Formula; Symmetry; measured; Method; Result
GaPO₄; P4̄3m; GaPO4 (P3121): band gap = 7.1 eV; DFT (r2SCAN); calculated minimum direct energy gap 4.80 eV
Co₂Sb₂O₅; P2₁/c; -; r2SCAN+U+rVV10; calculated minimum direct energy gap 2.21 eV
Ti₇Tc₃O₂₀; I4₁md; -; r2SCAN+U; calculated minimum direct energy gap 0.95 eV
CoBe₂H₅; I4; -; hybrid DFT (HSE06); calculated minimum direct energy gap 0.85 eV
Sr₂MnWO₆; P2₁/c; Sr2MnWO6 (cubic, (NH4)3FeF6 type, Fm-3m): density = 6.59 g/cm³ (calculated from lattice constant); hybrid DFT (HSE06); "calculated minimum direct energy gap 3.18 eV; crystallographic density Dx 6.56 g/cc"
MgHgZn₂S₄; I4̄; -; hybrid DFT (HSE06); calculated minimum direct energy gap 2.60 eV
MgZnScAlS₅; P3m1; -; hybrid DFT (HSE06); calculated minimum direct energy gap 1.96 eV
AlGeO₃; P3̄1m; -; hybrid DFT (HSE06); calculated minimum direct energy gap 5.04 eV
ST12 Ge; -; density = 5880 kg/m³ (γ, tP12, metastable, decompressed from high pressure); HSEsol; "calculated minimum direct energy gap 1.05 eV; crystallographic density Dx 5.99 g/cc; signed distance to the hull of all other phases (positive above) 151 meV/atom"
YCu₃O₃; R3̄c; -; DFT (r2SCAN); calculated minimum direct energy gap 1.17 eV
cotunnite-type ZrO₂; -; "ZrO2 (P21/c): band gap = 5.5 eV; ZrO2 (monoclinic, P21/c): smallest direct gap = 5.3 eV (electron energy loss spectroscopy)"; hybrid DFT (HSE06); "calculated minimum direct energy gap 4.44 eV; calculated band-gap energy (incl. SOC) 4.42 eV"
V₂O₅; C2/c; V2O5 (Pmmn): smallest direct gap = 2.3 eV (powder, diffuse reflectance); hybrid DFT (HSE06); calculated minimum direct energy gap 2.98 eV
NaTaWN₄; Pm; -; DFT (r2SCAN); calculated minimum direct energy gap 1.53 eV
FePO₄; C2; -; r2SCAN+U; calculated minimum direct energy gap 2.92 eV
LiScTe₂; R3̄m; -; hybrid DFT (HSE06); "calculated minimum direct energy gap 2.08 eV; calculated band-gap energy (incl. SOC) 0.92 eV"
LaSbO₄; P2₁/c; -; r2SCAN+rVV10; calculated minimum direct energy gap 3.88 eV
CoSnWO6; P-1; -; r2SCAN+U+rVV10; calculated minimum direct energy gap 2.10 eV
LiCoPO4; Pnma; optical gap = 4.6 eV (powder, main absorption edge in diffuse reflectance); hybrid DFT (HSE06); "calculated minimum direct energy gap 4.57 eV; crystallographic density Dx 3.75 g/cc; signed distance to the hull of all other phases (positive above) 20 meV/atom"
Be₂(BO₃)(NO₃); P1; -; hybrid DFT (HSE06); calculated minimum direct energy gap 5.81 eV
ordered Ag₂Se₀.₅S₀.₅; P2₁; Ag2Se0.5S0.5 (aguilarite, P21/c): density = 7.6 g/cm³; HSE06+D3; "calculated minimum direct energy gap 0.20 eV; calculated band-gap energy (incl. SOC) 0.20 eV; crystallographic density Dx 8.14 g/cc; signed distance to the hull of all other phases (positive above) 9 meV/atom"
Y₂Zr₂O₇; P1̄; -; hybrid DFT (HSE06); "calculated minimum direct energy gap 5.57 eV; calculated band-gap energy (incl. SOC) 5.56 eV"
B₂O₂S; P1̄; -; DFT (r2SCAN); calculated minimum direct energy gap 4.27 eV
FeNbO₂F₄; Cmmm; -; r2SCAN+U+rVV10; calculated minimum direct energy gap 3.17 eV
Na₅PI₂; R3̄m; -; hybrid DFT (HSE06); calculated minimum direct energy gap 0.85 eV